First-principles data

caesium silver antimony chloride double perovskite was studied in PBEsol+D3, where its volume equals 28.8 Å³ per atom. Experimentally, it has a volume of 30.32 Å³/atom (213 K, diffraction). A two-dimensional (2D) nanosheet of BiSbSnTe4 (#160) (2-layer slab) was studied in r2SCAN+rVV10, where its calculated smallest direct gap equals 0.670 eV.